First-principles data

In2GaAsBi2 in P3m1, 2 GPa
functional: PBEsol
DOS within ~0.2 eV of E_F: 0.088 states/eV per atom

ordered HgS0.25Se0.25Te0.5 in P3m1, +1.6% strain applied along the [0001] axis
functional: r2SCAN
average transverse strain: -0.482 %

MgNiO2 in R-3m, under biaxial strain of -2.4% in the (0001) plane
functional: PBEsol
maximum site-projected spin moment: 1.512 μB
energy relative to the unstrained structure: 12.22 meV/atom
average in-plane normal stress (+ tensile, − compressive): -9.067 GPa

ordered InTe0.25Se0.25S0.5, 2D slab
functional: PBEsol+D3(BJ)
remark: doubtful
electron affinity χ: 4.3 eV

Pb4C3Ge in P-43m, +0.75% strain applied along the [110] axis
functional: PET-MAD-S 1.6 (machine-learned potential)
volume: 22 Å3/atom

La4Hf3O12 in R-3
functional: MACE-MPA-0 (machine-learned potential)
K_0: 146 GPa

InGaCuO4 in R3m, +1% strain applied along the [0001] axis
functional: SevenNet-l3i5 (machine-learned potential)
volume: 12 Å3/atom

fluorite-type CuAl2
functional: PET-MAD-S 1.6 (machine-learned potential)
volume: 16 Å3/atom
observed: CuAl2 (I4/mcm): volume = 14.96 Å³/atom (diffraction)

Cu2NCl in P-4m2
functional: PBE
unit-cell parameter a: 3.150 Å
c-axis lattice parameter: 6.084 Å
theoretical density: 4.855 g cm⁻³
nearest-neighbor distance averaged over all atoms: 2.070 Å

Ba2SnTiO6 in P4/mmm, +3% uniaxial strain along [100]
functional: HSE06
calculated direct gap E_g,dir: 3.122 eV

LiNbO3 in C2/m
functional: r2SCAN+rVV10
calculated band gap: 3.9 eV
observed: LiNbO3 (R3c): optical gap = 3.95 eV (taking the gap as indirect, at an unstated temperature, by optical absorption, on a near-stoichiometric single crystal)

Fe3Mn2Ni7 in Pmmm
functional: MACE-MPA-0 (machine-learned potential)
remark: without LO-TO splitting
maximum zone-center phonon frequency (no LO-TO splitting): 272 cm^-1